Calculated properties

## Re₂HgGa in P4/mmm
DFT-PBEsol results
DOS near EF (about ±0.2 eV): 0.902 states/eV per atom
mean Fermi velocity ⟨vF⟩: 4.726 10⁵ m/s

## CeN in Fm-3m
DFT-PBE results
remark: doubtful
DOS near EF (about ±0.2 eV): 1.496 states/eV per atom

## PtPd2Ni3Si3 in Amm2, +1.6% biaxial strain in the (010) plane
DFT-r2SCAN results
DOS near EF (about ±0.2 eV): 0.244 states/eV per atom

## V₃Mn₃Sn₂ in Amm2, +1.6% equibiaxial strain in (001), other strain components zero
DFT-PBEsol results
DOS near EF (about ±0.2 eV): 0.871 states/eV per atom
spin polarisation of the electronic states near the Fermi level: 20.95 %
largest local magnetic moment (spin contribution): 1.597 μ_B
strain energy: 6.441 meV/atom
average of the two in-plane principal stresses (tension taken as positive): 4.820 GPa

## Hg2AsI in R3m, +1.6% biaxial strain in the (0001) plane
PBEsol+D3(BJ) results
DOS near EF (about ±0.2 eV): 0.087 states/eV per atom

## Ba₂FeTaO₆ in P4/mmm
DFT-PBEsol results
DOS near EF (about ±0.2 eV): 0.245 states/eV per atom
spin polarisation of the electronic states near the Fermi level: -49.99 %
largest local magnetic moment (spin contribution): 3.298 μ_B

## PbRuO3 in Pm-3m
PW91 results
DOS near EF (about ±0.2 eV): 0.578 states/eV per atom
spin polarisation of the electronic states near the Fermi level: -4.80 %
largest local magnetic moment (spin contribution): 0.845 μ_B

## YPt₅ in P6/mmm
DFT (LDA) results
DOS near EF (about ±0.2 eV): 0.664 states/eV per atom

## TiMoCu in F-43m, on the lattice of TiMoAl
DFT-PBEsol results
DOS near EF (about ±0.2 eV): 1.117 states/eV per atom
mean Fermi velocity ⟨vF⟩: 1.778 10⁵ m/s
spin polarisation of the electronic states near the Fermi level: -30.65 %
largest local magnetic moment (spin contribution): 1.265 μ_B

## Nb₃VCN₃ in Pmm2
optB88-vdW results
DOS near EF (about ±0.2 eV): 0.540 states/eV per atom

## L21 Ni₂ZnGe
DFT-PBEsol results
DOS near EF (about ±0.2 eV): 0.472 states/eV per atom
mean Fermi velocity ⟨vF⟩: 6.419 10⁵ m/s

## Be₃InPSb₂ in P6̄m2
DFT-PBEsol results
DOS near EF (about ±0.2 eV): 0.243 states/eV per atom

## Mn₂Cu₂GeSb in Pmm2, +2% equibiaxial strain in (100), other strain components zero
DFT-PBEsol results
DOS near EF (about ±0.2 eV): 0.618 states/eV per atom
spin polarisation of the electronic states near the Fermi level: -3.52 %
largest local magnetic moment (spin contribution): 3.181 μ_B
strain energy: 8.060 meV/atom
average of the two in-plane principal stresses (tension taken as positive): 4.333 GPa

## YCrGe2 in Cmcm
DFT-PBE results
DOS near EF (about ±0.2 eV): 0.626 states/eV per atom
spin polarisation of the electronic states near the Fermi level: -5.05 %
largest local magnetic moment (spin contribution): 2.607 μ_B

## MoWN₂ in P6̄m2, in the CrWN₂ lattice
DFT-PBE results
DOS near EF (about ±0.2 eV): 0.446 states/eV per atom
mean Fermi velocity ⟨vF⟩: 7.182 10⁵ m/s

## rock-salt CrN in Fm3̄m
WC+SOC results
remark: not the ground state
DOS near EF (about ±0.2 eV): 1.233 states/eV per atom
mean Fermi velocity ⟨vF⟩: 2.169 10⁵ m/s
largest local magnetic moment (spin contribution): 2.187 μ_B
measured: ordered moment = 2.4 μB (for Cr, in the orthorhombic phase below the Néel point, by neutron diffraction)

## dyscrasite (Ag₃Sb) in Pmm2
AM05 results
DOS near EF (about ±0.2 eV): 0.291 states/eV per atom
mean Fermi velocity ⟨vF⟩: 9.337 10⁵ m/s

## BaNaAl₈ in C2/m, in the BaSrAl₈ lattice
DFT-PBE results
remark: doubtful
DOS near EF (about ±0.2 eV): 0.279 states/eV per atom

## Co₂Pd in I4/mmm
DFT-PBEsol results
DOS near EF (about ±0.2 eV): 0.867 states/eV per atom
mean Fermi velocity ⟨vF⟩: 3.712 10⁵ m/s
spin polarisation of the electronic states near the Fermi level: -62.20 %
largest local magnetic moment (spin contribution): 1.719 μ_B

## SnAl₂ in Immm
DFT-PBE results
DOS near EF (about ±0.2 eV): 0.451 states/eV per atom
mean Fermi velocity ⟨vF⟩: 13.90 10⁵ m/s

## BaSrRu₂O₆ in P4/mmm, -4.5% equibiaxial strain in (001), other strain components zero
DFT (LDA) results
DOS near EF (about ±0.2 eV): 0.855 states/eV per atom

## TiPd₂Hg in Fm3̄m
DFT-PBE results
DOS near EF (about ±0.2 eV): 0.857 states/eV per atom
mean Fermi velocity ⟨vF⟩: 3.538 10⁵ m/s

## NiPdGeSi in Pm, -1% biaxial strain in the (100) plane
DFT-PBE results
DOS near EF (about ±0.2 eV): 0.258 states/eV per atom

## RhPtCuAl in F4̄3m, pressure: 6 GPa
DFT-PBEsol results
DOS near EF (about ±0.2 eV): 0.671 states/eV per atom
mean Fermi velocity ⟨vF⟩: 4.063 10⁵ m/s